## ScOI (C2/m, no. 12)
PET-MAD-S 1.6+D3(BJ) (machine-learned potential) results
volume: 22.1 Å³/atom

## PbCdS<sub>2</sub> (P3m1, no. 156), external pressure of 0.5 GPa
PBEsol results
volume: 28.8 Å³/atom

## Sn<sub>3</sub>SiC<sub>2</sub> (P1, no. 1), external pressure of 5 GPa
PET-OMAD-S (machine-learned potential) results
volume: 18.1 Å³/atom

## Hf<sub>2</sub>ZrTiO<sub>8</sub> (C2/m, no. 12)
SevenNet-l3i5 (machine-learned potential) results
volume: 12.3 Å³/atom

## MgZn6Te7 (R3m), +0.75% biaxial strain in the (11-20) plane
r²SCAN results
volume: 29.5 Å³/atom

## Zn<sub>3</sub>STe<sub>2</sub> (C222, no. 21), -1.5% equibiaxial strain in (001)
PBEsol results
volume: 22.1 Å³/atom

## ScIn<sub>6</sub>GaN<sub>8</sub> (P3m1, no. 156)
LDA results
volume: 14.3 Å³/atom

## Pt<sub>2</sub>Sn<sub>3</sub> (R-3c, no. 167)
r²SCAN results
volume: 23.0 Å³/atom
observed: Pt2Sn3 (P63/mmc): volume 21.08 Å³/atom (diffraction)

## Ag<sub>4</sub>In<sub>4</sub>Se<sub>5</sub>S<sub>3</sub> (P1, no. 1), +2% equibiaxial strain in (001)
HSE06 results
volume: 27.4 Å³/atom

## CoCu (P4/nmm, no. 129), external pressure of 10 GPa
PBEsol results
volume: 10.4 Å³/atom

## KAlSeS (P1, no. 1)
HSE06 results
volume: 29.3 Å³/atom

## hexagonal close-packed W
PBEsol results
volume: 16.1 Å³/atom
observed: W (Im-3m): volume 15.85 Å³/atom (diffraction)

## Hf4Ni4BiSb3 (Pmm2)
r2SCAN+D3(BJ) results
volume: 20.8 Å³/atom

## PtNi3 (I4/mmm)
EAM (force field) results
volume: 11.5 Å³/atom

## NaFeF<sub>3</sub> (Cmcm, no. 63), uniaxially strained by -2% along [010]
PBEsol results
volume: 11.4 Å³/atom
observed: unstrained NaFeF3 (Cmcm): volume 11.95 Å³/atom (300 K, diffraction)

## Ga<sub>4</sub>AlB<sub>3</sub>Sb<sub>8</sub> (Pmm2, no. 25)
PET-OMat-S (machine-learned potential) results
volume: 25.3 Å³/atom